DFT results

Compound, Space group, Case, measured, Method, Remark, Result
Li2PbCrO4, I-42m, -, -, LC-ωPBE, -, net magnetization 0.25 Bohr magnetons per atom
TiTa4Mn5, P4/mmm, -, -, HSE06 hybrid DFT, -, frequency of the lowest Γ-point optical mode (negative values denote imaginary frequencies) 58.01 cm^-1
SiBi4Te7, P-3m1, at p = 2 GPa, -, BEEF-vdW, -, computed smallest valence-to-conduction band gap at the same k-point 0.467 eV
SnTiS2Se2, -, two-dimensional crystal, -, PET-OMat-S (machine-learned potential), without LO-TO splitting, highest optical phonon frequency at Γ 334 cm^-1
SnGe3STeSe2, Pm, Pm order with 46% unlike pairs, -, HSE06 hybrid DFT, "doubtful: the cells may differ in a second way, such as a distortion that only some of them made, so their differences needn't come from the stated change", computed Eg 0.18 eV
Au2InGaTe4, I-42m, in the unit cell of Ag2InGaTe4, -, GGA-PBEsol, -, computed Eg 0.00 eV
S2As2O9, P21/c, at 2 GPa, -, rVV10, without LO-TO splitting, highest optical phonon frequency at Γ 1201 cm^-1
SnPb3STe3, P3m1, -, -, GGA-PBEsol, -, theoretical density 6.180 g/cc; average nearest-neighbor distance 3.019 Å; lattice parameter a 5.332 Å; lattice parameter c 12.61 Å; average distance from the Pb site to its 4 nearest neighbors 3.066 Å
Mg4SnSiO8, P3m1, -, -, rigid-ion Morse (force field), without LO-TO splitting, highest optical phonon frequency at Γ 888 cm^-1
La5Ag4Cd, P4/mmm, +1% equibiaxial strain in (001), -, MACE-MPA-0 (machine-learned potential), -, E(ε) − E(0) 0.833 meV/atom; mean in-plane normal stress in the tension-positive convention 0.477 GPa
Ti12Cu3Ni, I4/mmm, -, -, r2SCAN meta-GGA, -, lattice parameter a 5.787 Å; lattice parameter c 14.86 Å; theoretical density 5.496 g/cc; average nearest-neighbor distance 2.708 Å
MgHgTe2, Pmn2_1, -, -, r2SCAN meta-GGA, -, mh* (harmonic average over directions) 0.431 m₀
BaLi4As2, R-3m, -, -, SCAN+rVV10, -, conduction-band effective mass 0.43 m₀
GaAl3P2Sb2, Cm, +2% equibiaxial strain in (001), -, PET-OMat-S (machine-learned potential), -, atomic volume 25.8 Å^3/atom
Mg3HgSSe3, Pm, -, -, PET-OMAD-S (machine-learned potential), -, bulk modulus B 49 GPa
Ta4ZnGaC2, P-6m2, -, -, r2SCAN meta-GGA, -, formation enthalpy -0.52 eV/atom
KAgCl3, R-3c, -0.8% biaxial strain in the (0001) plane, -, OFR2, -, density of states within about 0.2 eV of the Fermi energy 0.270 states/eV per atom
C6H4F8N2O6, P-1, -0.8% biaxial strain in the (100) plane, -, r2SCAN+rVV10, doubtful, mh* (harmonic average over directions) 4.658 m₀
W3MoO12, Pmmm, -1.6% biaxial strain in the (010) plane, -, vdW-DF, -, E(ε) − E(0) 9.673 meV/atom; mean in-plane normal stress in the tension-positive convention -7.096 GPa
Pt, R-3m, -, Pt (Fm-3m): volume = 15.09 Å³/atom (diffraction), SOGGA, -, atomic volume 14.9 Å^3/atom
Ni3GeSe4, Pmm2, -, -, r2SCAN meta-GGA, -, theoretical density 5.924 g/cc; average nearest-neighbor distance 2.313 Å
Ca2RhZnO6, C2/m, at p = 5 GPa, -, DFT-LDA, -, net magnetization 0.18 Bohr magnetons per atom
SrCaAu2Ga2, P-3m1, -3% uniaxial strain along [0001], -, DFT-LDA, "doubtful: the k-mesh, or the interpolation on it, may be too coarse", density of states within about 0.2 eV of the Fermi energy 0.561 states/eV per atom
spinel-type Li2MoO4, -, -, -, r2SCAN meta-GGA, -, conduction-band effective mass 2.34 m₀
Sr2CaBi2, Cmc2_1, -, -, HSE06 hybrid DFT, doubtful: it includes the strain energy of another functional's geometry, formation enthalpy -1.01 eV/atom
Ti3VMo4Pd4, P-1, -, -, HSE12s, -, computed Eg 0.00 eV
Ge3SeTe2, Pmmn, -, -, TPSS, doubtful, conduction-band effective mass 0.13 m₀
Cs4Au2PSb, Amm2, -, -, PET-OMat-S+D3(BJ) (machine-learned potential), -, modulus of rigidity (Hill average) 5.70 GPa; Young's modulus (Voigt–Reuss–Hill average) 15.18 GPa; Poisson's ratio from the Hill-averaged bulk and shear moduli 0.331; polycrystalline longitudinal elastic wave velocity vl 1.947 km s⁻¹; transverse elastic wave velocity in the polycrystal 0.979 km s⁻¹; Debye temperature ΘD from the average sound velocity 97.56 K
B3N2P, Fmm2, at p = 3 GPa, -, BEEF-vdW, -, photon energy at which the absorption coefficient reaches 10 μm⁻¹ 2.280 eV; R at 589 nm 31.94 %; refractive index n (λ = 589 nm) 3.598; k at 589 nm 0.062; refractive index n (λ = 193 nm) 1.759; k at 193 nm 0.805
Hf6ZrTiN2, P4/mmm, -, -, HSE06 hybrid DFT, -, computed Eg 0.00 eV
VCdBr4, C2/m, ↑↑↓ spin order, -, DSH, -, computed Eg 4.25 eV
L10 TiIr, -, -, -, HSEsol, -, density of states within about 0.2 eV of the Fermi energy 0.590 states/eV per atom; average Fermi velocity 5.813 10⁵ m/s